Computed values

SnHg2ZnS4 (I-42m) by PBEsol (remark: without LO-TO splitting) → top zone-centre optical mode 294 1/cm
GaAl3As3Sb (Cm), -1.5% biaxial strain in the (100) plane by GFN1-xTB (tight binding) (remark: without LO-TO splitting) → top zone-centre optical mode 369 1/cm
2H-gallium(III) arsenide by PET-OMAD-S (machine-learned potential) (remark: without LO-TO splitting) → top zone-centre optical mode 254 1/cm [experiment: GaAs (P63mc): highest zone-centre phonon = 267 cm⁻¹ (nanostructure, Raman scattering at room temperature)]
tetragonal NbMo5Ir2 (P-4m2) by MACE-MPA-0 (machine-learned potential) (remark: without LO-TO splitting) → top zone-centre optical mode 213 1/cm
NaIrTe2 (P63/mmc) by PBEsol (remark: without LO-TO splitting) → top zone-centre optical mode 185 1/cm
tetragonal VF5 (vanadium pentafluoride) (P4/n), at 6 GPa by rVV10 (remark: without LO-TO splitting) → top zone-centre optical mode 749 1/cm
orthorhombic Fe3CuNi2Ge2 (Fmmm) by r2SCAN (remark: doubtful; without LO-TO splitting) → top zone-centre optical mode 293 1/cm
rhombohedral Ga3AlAs3Sb (R3m), sheared by +2.4% between the [0001] and [1-100] axes by GFN1-xTB (tight binding) (remark: without LO-TO splitting) → top zone-centre optical mode 325 1/cm